{"compound": "dicalcium cuprate (001)", "space_group": "Immm, orthorhombic", "system": "18.1 Å thin film", "method": "r2SCAN+D3(BJ)", "remark": "doubtful", "density of states within about 0.2 eV of the Fermi energy [states/eV per atom]": 0.111}
{"compound": "Ga₄Al₂AsN₃P₂", "space_group": "C2, monoclinic", "method": "PBE0@PBE", "theoretical band gap [eV]": 1.55}
{"compound": "chalcopyrite magnesium silicon arsenide", "system": "neutral Si-on-Mg antisite defect, relative to the pure elements, supercell of 32 atoms", "method": "MACE-MPA-0 (machine-learned potential)", "defect formation enthalpy ΔH_f [eV]": 1.94}
{"compound": "YAl₃O₆", "space_group": "C2/m, monoclinic", "system": "neutral O vacancy (next to 3 Al), 30-atom host supercell", "method": "GGA-PBE", "theoretical largest eigenvalue gap in the neighborhood of the Fermi level [eV]": 2.208, "theoretical HOMO-LUMO energy gap ΔE_HL [eV]": 2.208}
{"compound": "Al5P2As3", "space_group": "I-4m2", "system": "Ge substituting for Al (next to 4 As), 1 in 15", "method": "r2SCAN meta-GGA", "unit cell dimension a [Å]": 3.960, "c-axis lattice parameter [Å]": 28.02, "⟨d_NN⟩ (dopant site, 4-fold coordination) [Å]": 2.510, "relative change in volume per atom [%]": 0.412}
{"compound": "TiNbO4", "space_group": "I-4m2", "system": "(100) surface, 5.9 Å film", "method": "MACE-MPA-0 (machine-learned potential)", "specific surface energy [J/m²]": 0.77}
{"compound": "MgLiP (101̄0)", "space_group": "P6̄2m, hexagonal", "system": "11.3 Å thin film", "method": "HSE06@PBE", "theoretical smallest direct gap [eV]": 1.530}
{"compound": "SnSO4", "space_group": "Pnma", "system": "sheet, 2 layers", "method": "HSE06@PBE", "electron affinity (EA) [eV]": 3.81}
{"compound": "NiCu4", "space_group": "C2/m", "method": "MACE-MPA-0 (machine-learned potential)", "bulk modulus K [GPa]": 141}
{"compound": "Pt", "system": "(111) film, about 12 Å thick", "method": "GGA-PBE", "workfunction [eV]": 5.70}
{"compound": "CaNi₂P₂", "space_group": "I4/mmm, tetragonal", "system": "neutral Ca-on-Ni antisite defect, relative to the pure elements, supercell of 25 atoms", "method": "GGA-PBEsol", "defect formation enthalpy ΔH_f [eV]": 2.61}
{"compound": "indium monotelluride", "space_group": "P6̄m2, hexagonal", "method": "SCAN", "conduction-band effective mass [m_e]": 0.08, "measured": "InTe (tetragonal, I4/mcm): electron mass = 0.09 m_e"}
{"compound": "Al₅InGa₂Te₃Se₅", "space_group": "Pm, monoclinic", "method": "DFT-LDA", "remark": "doubtful", "conduction-band effective mass [m_e]": 0.20}
{"compound": "InGa₂Sn₃", "space_group": "I4̄m2, tetragonal", "method": "DFT-LDA", "formation energy [eV/atom]": 0.06}
{"compound": "δ-hafnium nitride (001)", "system": "6.8 Å thin film", "method": "GGA-PBE", "specific surface energy [J/m²]": 1.44}
{"compound": "AuAlTe2", "space_group": "Cm", "method": "PET-MAD-S 1.6 (machine-learned potential)", "average volume per atom [Å³ per atom]": 30.7}
{"compound": "copper(I) iodide", "space_group": "R3m, rhombohedral", "system": "Cu-site Zn (site 4 of 4), x_Zn = 25%", "method": "rSCAN", "net spin magnetic moment per cell [μB]": 0.994, "largest local magnetic moment (spin contribution) [μB]": 0.300}
{"compound": "PdGa₂Al₂Ge", "space_group": "R3m, rhombohedral", "method": "PET-OMat-S (machine-learned potential)", "bulk modulus K [GPa]": 71}
{"compound": "RhPb2", "space_group": "I4/mcm", "system": "(101) surface, 8.8 Å film", "method": "optB88-vdW", "density of states within about 0.2 eV of the Fermi energy [states/eV per atom]": 0.574}
{"compound": "aluminum (111)", "system": "11.6 Å thin film", "method": "MEAM (force field)", "specific surface energy [J/m²]": 0.63, "measured": "Al (Fm-3m): mean surface energy = 0.98 J/m² (crystal-vapor)"}
{"compound": "epsilon-cobalt monosilicide", "system": "Co-site Au, 1 out of 16", "method": "GGA-PBE", "unit cell dimension a [Å]": 4.472, "⟨d_NN⟩ (dopant site, 13-fold coordination) [Å]": 2.642, "relative change in volume per atom [%]": 2.889}
{"compound": "NbPS", "space_group": "Immm", "system": "neutral P vacancy, 30-atom cell", "method": "r2SCAN meta-GGA", "density of states within about 0.4 eV of the Fermi energy [states/eV per atom]": 0.433}
{"compound": "LaSi2NbO8", "space_group": "I-4m2", "system": "In substituting for Si (site 2 of 2), 1 in 6", "method": "GGA-PBEsol", "unit cell dimension a [Å]": 6.886, "c-axis lattice parameter [Å]": 6.176, "⟨d_NN⟩ (dopant site, 4-fold coordination) [Å]": 1.983, "relative change in volume per atom [%]": 3.522}
{"compound": "CoGa₂ (001)", "space_group": "P4/mmm, tetragonal", "system": "22.8 Å thin film", "method": "GGA-PBE", "⟨d_NN⟩ [Å]": 2.507, "separation of the film's two opposite outermost atomic planes [Å]": 20.16, "minimum nearest-neighbour distance [Å]": 2.501}
{"compound": "K₂PbSiTe₄", "space_group": "C2/m, monoclinic", "method": "WC", "remark": "doubtful: it includes the strain energy of another functional's geometry", "formation energy [eV/atom]": -0.46}
{"compound": "InAl2BSb4", "space_group": "R3m", "system": "Be substituting for B, 1 in 4", "method": "DFT-LDA", "density of states within about 0.4 eV of the Fermi energy [states/eV per atom]": 0.102}
{"compound": "MgZnO₂", "space_group": "P3m1, trigonal", "method": "PBEsol+D3", "remark": "doubtful: it includes the strain energy of another functional's geometry", "formation energy [eV/atom]": -2.15}
{"compound": "fluorite-type lanthanum dihydride", "method": "r2SCAN+D4", "average volume per atom [Å³ per atom]": 14.9, "measured": "volume = 15.17 Å³/atom (diffraction)"}
{"compound": "Mg2SiO4", "space_group": "Fd-3m", "method": "HSE06@PBE", "theoretical largest eigenvalue gap in the neighborhood of the Fermi level [eV]": 6.690, "theoretical HOMO-LUMO energy gap ΔE_HL [eV]": 6.690, "measured": "Mg2SiO4 (forsterite, Pnma): band gap = 8.8 eV (298 K, approximate value)"}
{"compound": "titanium dioxide (010)", "space_group": "Pnma, orthorhombic", "system": "9.4 Å thin film", "method": "RPBE", "VBM depth below vacuum [eV]": 7.21, "measured": "TiO2 (phase not stated): ionisation energy = 7.3 eV"}
{"compound": "CaF2-type cobalt disilicide (111)", "system": "9.3 Å thin film", "method": "GGA-PBEsol", "workfunction [eV]": 5.23, "measured": "CoSi2 (Fm-3m): work function = 4.55 eV (polycrystal)"}
{"compound": "ScNbSi₄", "space_group": "I4/mmm, tetragonal", "system": "neutral interstitial C, relative to the pure elements, supercell of 24 atoms", "method": "PET-OMat-S (machine-learned potential)", "defect formation enthalpy ΔH_f [eV]": 1.69}